First-principles data

According to MACE-MPA-0 (machine-learned potential), GaIn3N2Sb2 (Pm) (+1.2% uniaxial strain along [001]) (remark: doubtful: it relaxed to a cell whose proportions differ from the given one's by over 8%) has a mean atomic volume of 24.1 Å3/atom.

At the HSE12s level, FeIrNiGa (F-43m) (remark: doubtful) shows a mean atomic volume of 13.4 Å3/atom.

At the SevenNet-0 (machine-learned potential) level, Cs2NaYbI6 (Fm-3m, No. 225) shows a mean atomic volume of 48.5 Å3/atom.

At the r²SCAN+D3(BJ) level, C14H8O2 (P21/c, No. 14) shows a mean atomic volume of 9.8 Å3/atom. In the lab, it shows a volume of 9.86 Å³/atom (230 K, diffraction).